compound  symmetry  system  expt.  method  remark  highest zone-center phonon frequency [cm-1]
Ta2W4Ti  R-3m, no. 166  -  -  PBEsol  without LO-TO splitting  276
K6O2S  P-31m, no. 162  at p = 1.5 GPa  -  SG4  without LO-TO splitting  312
WNbGeSi3  P4/mmm, no. 123  -  -  PET-OMAD-S (machine-learned potential)  without LO-TO splitting  396
D03 Fe3Ga  Fm-3m  at 4 GPa  -  r2SCAN  without LO-TO splitting  300
ordered GaP0.4As0.2Sb0.4  R3m, no. 160  -  -  PET-MAD-S 1.6 (machine-learned potential)  without LO-TO splitting  366
BN  F-43m  +4.5% shear strain between [110] and [001]  unstrained BN (zinc blende (cubic), F-43m): highest zone-centre phonon = 1056 cm⁻¹ (Raman scattering)  GFN1-xTB (tight binding)  without LO-TO splitting  1056
3R-NbS2  R3m  +0.75% shear strain between [11-20] and [1-100]  unstrained NbS2 (3-layer polytype, R3m): highest zone-centre phonon = 450 cm⁻¹ (Raman spectroscopy)  HSE06+D3(BJ)  without LO-TO splitting  411
CaAl2S4 (calcium thioaluminate)  R-3m, no. 166  under +1.5% shear between [1-100] and [0001]  -  PBEsol+D3(BJ)  without LO-TO splitting  596
MgLi2SiTe4  I-42m, no. 121  -  -  PET-OMat-S (machine-learned potential)  without LO-TO splitting  368
FeRh2In  P4/mmm  -  -  MACE-MPA-0 (machine-learned potential)  without LO-TO splitting  200
ScPtCuIn  F-43m, no. 216  with the lattice vectors of ScPtPdIn  -  BEEF-vdW  without LO-TO splitting  197
VZn3  Fm-3m, no. 225  -  -  SevenNet-0 (machine-learned potential)  without LO-TO splitting  176
HfSnS4  P3m1  +3% uniaxial strain along [1-100]  -  rVV10  without LO-TO splitting  327
Nb2RuCu  Fm-3m, no. 225  -  -  BEEF-vdW  without LO-TO splitting  170
33R-carborundum  -  (0001) plane strained biaxially by +1.5%  unstrained SiC (3-layer polytype, F-43m): highest zone-centre phonon = 795 cm⁻¹ (Raman)  r2SCAN  without LO-TO splitting  953
Ta2CoAl3  R-3m  -  -  HSE06  without LO-TO splitting  549